Calculated properties

* MnAu (C2/m), -1.5% biaxial strain in the (100) plane: DFT-PBE average DOS within approximately ±0.4 eV of the Fermi level 0.780 states/eV per atom, maximum site-projected spin moment 3.540 Bohr magnetons [experiment: unstrained MnAu (CsCl type, tetragonally distorted at room temperature, P4/mmm): ordered moment 4.6 μB (for Mn, extrapolated to 0 K)]
* ThAs (Pm-3m): DFT-r2SCAN average DOS within approximately ±0.2 eV of the Fermi level 0.785 states/eV per atom, Fermi-surface average of v$_F$ 4.806 10⁵ m/s
* W3MoSi8 (C2/m): DFT-PBEsol atomic volume 13.4 Å³/atom
* Al12 Mo1 Nb1 Ti2 (P4/mmm, No. 123): PET-OMat-S (machine-learned potential) Voigt–Reuss–Hill shear modulus 82.90 GPa, E$_{VRH}$ 200.1 GPa, second-order elastic constant C$_{11}$ 187.7 GPa, second-order elastic constant C$_{12}$ 94.04 GPa, second-order elastic constant C$_{13}$ 57.10 GPa, second-order elastic constant C$_{33}$ 231.8 GPa
* La5Ni6In11 (Cmmm): DFT-PBE maximum site-projected spin moment 0.000 Bohr magnetons
* Hf1 V1 W1 (Imma, No. 74): MS2 computed bandgap energy 0.00 eV
* rubidium hexaiodopalladate(IV) (Rb2PdI6) (Fm-3m), +3% [111] uniaxial strain: DFT-r2SCAN atomic volume 41.1 Å³/atom [experiment: unstrained Rb2PdI6 (Fm-3m): volume 38.87 Å³/atom (diffraction)]
* wurtzite CdTe (P63mc): PET-MAD-S 1.6 (machine-learned potential) atomic volume 35.2 Å³/atom [experiment: CdTe (F-43m): volume 34.01 Å³/atom (diffraction)]
* ordered Ge$_{0.25}$Si$_{0.75}$O$_2$ (C2, No. 5), uniaxially strained by -1.6% along [100]: rigid-ion Morse (force field) energy difference ΔE with respect to the unstrained lattice 0.504 meV/atom, stress along the uniaxial loading direction (positive for tension) -0.693 GPa
* Al1 As4 B3 (P$\bar{4}$3m, No. 215), (001) plane strained biaxially by -3%: DFT (LDA) directionally averaged hole effective mass (harmonic mean) 0.230 m_0
* Ag1 H4 Na1 Pd1 (I$\bar{4}$m2, No. 119): SCAN computed direct gap E$_g$,dir 1.164 eV
* Mo2 Sm1 V10 (Immm, No. 71): DFT-PBE atomic volume 15.5 Å³/atom
* Cr3 Ga1 (Pm$\bar{3}$n, No. 223): WC average DOS within approximately ±0.2 eV of the Fermi level 0.662 states/eV per atom
* Br6 K2 Pb1 Sn1 (P4/mmm, No. 123): DFT-PBE atomic volume 41.6 Å³/atom
* Co1 Mn1 Sc12 Te4 (P$\bar{6}$2m, No. 189): MACE-MPA-0 (machine-learned potential) (remark: without LO-TO splitting) highest phonon wavenumber at q = 0 (without LO–TO splitting) 231 1/cm
* ordered Cd$_{0.5}$Zn$_{0.5}$Cl$_2$, isolated sheet: PBE+U valence band maximum below the vacuum level 7.79 eV